DFT (PBEsol) gives NbTiSi4 (space group C2/m, #12) (-0.75% (001) biaxial strain) a V/N of 14 A^3/atom. PBE+D3(BJ) gives Sn4GeS5Se5 (space group P3m1, #156) a V/N of 23 A^3/atom. MACE-MPA-0+D3(BJ) (machine-learned potential) gives AlBN2 (space group P3m1, #156) a V/N of 8 A^3/atom. rev-vdW-DF2 gives Pb2HfSnO6 (space group P4mm, #99) (P4mm configuration, 33% heteroatomic pairs) a V/N of 14 A^3/atom. MACE-MPA-0 (machine-learned potential) gives YSc2N3 (space group Immm, #71) a V/N of 13 A^3/atom. DFT-LDA predicts that Si2CGe (space group P-4m2) (-2% biaxial strain in the (001) plane) has a V/N of 14 A^3/atom. MACE-MPA-0 (machine-learned potential) predicts that Ga2AlP2As (space group P3m1, #156) (+2% uniaxial strain parallel to [1-100]) has a V/N of 22 A^3/atom. PET-OMat-S (machine-learned potential) predicts that CdHg2Te3 (space group Imm2, #44) (-2% (010) biaxial strain) has a V/N of 36 A^3/atom. rev-vdW-DF2 predicts that CrTaS4 (space group P-6m2, #187) has a V/N of 18 A^3/atom. DFT (PBE) gives Sn2S3Te (space group R-3m, #166) a V/N of 27 A^3/atom. DFT-LDA gives RuNi (space group R-3m) (-1.6% biaxial strain in the (0001) plane) a V/N of 11 A^3/atom. Experiment gives Na3Sb (P63/mmc) a volume of 29.48 Å³/atom (diffraction). r2SCAN meta-GGA gives hexagonal sodium antimonide (space group P6_3/mmc, #194) a V/N of 29 A^3/atom. Experimentally, unstrained Ca2TiSiO6 (Fm-3m) has a volume of 10.17 Å³/atom (diffraction). PET-OMat-S (machine-learned potential) gives double perovskite Ca2TiSiO6 (+2.4% uniaxial strain parallel to [001]) a V/N of 11 A^3/atom. Experiment gives PtS2 (P-3m1) a volume of 18.26 Å³/atom (diffraction). r²SCAN+rVV10 predicts that platinum disulfide (space group P-3m1, #164) (remark: doubtful: it relaxed to a cell whose proportions differ from the given one's by over 8%) has a V/N of 19 A^3/atom. LAK gives WCu (space group P4/nmm, #129) (+1.6% (100) biaxial strain) a V/N of 15 A^3/atom. rigid-ion Morse (force field) predicts that Ge3SiO8 (space group C2/m) (+1% uniaxial strain along [001]) has a V/N of 9 A^3/atom. rev-vdW-DF2 gives MoReSe4 (space group P-6m2, #187) (P = 6 GPa) a V/N of 18 A^3/atom. PBE+U gives GdAg2Zn9 (space group P6_3/mmc, #194) a V/N of 17 A^3/atom. DFT (PBE) gives AuNi3Sn4 (space group C2/m, #12) a V/N of 19 A^3/atom. DFT (PBEsol) predicts that ScInN2 (space group P4/mmm, #123) has a V/N of 12 A^3/atom. DFT (PBEsol) gives Sc3GaO6 (space group R3, #146) (-1.5% (11-20) biaxial strain) a V/N of 11 A^3/atom. Experiment gives LaOI (P4/nmm) a volume of 26.12 Å³/atom (diffraction). vdW-DF2 predicts that lanthanum oxyiodide (space group P4/nmm, #129) has a V/N of 29 A^3/atom. DFT-LDA gives Ge2STe (space group Pm, #6) a V/N of 24 A^3/atom. Tersoff (force field) predicts that SiGe (space group P3m1, #156) has a V/N of 21 A^3/atom. DFT (PBEsol) predicts that Ga2AlSb3 (space group I-4m2, #119) has a V/N of 29 A^3/atom. In experiments on unstrained InGaO3 (P63/mmc), the volume is 11.42 Å³/atom (diffraction). DFT (PBEsol) predicts that InGaO3 (space group R3c, #161) (+0.8% uniaxial strain parallel to [11-20]) has a V/N of 11 A^3/atom. SevenNet-0+D3(BJ) (machine-learned potential) predicts that HfSn3S7Se (space group Pm) has a V/N of 22 A^3/atom. r2SCAN meta-GGA gives Al8C5 (space group R-3m, #166) a V/N of 12 A^3/atom. DFT (PBE) gives LiPrTl2 (space group R-3m, #166) (-2.4% (10-10) biaxial strain) a V/N of 26 A^3/atom. r²SCAN+rVV10 predicts that Sr2ZrHfO6 (space group P4mm, #99) has a V/N of 14 A^3/atom. MACE-MPA-0 (machine-learned potential) gives MnHgSe2 (space group R3m, #160) (remark: not the ground state) a V/N of 29 A^3/atom. r2SCAN meta-GGA predicts that AgScS2 (space group R3m, #160) has a V/N of 21 A^3/atom.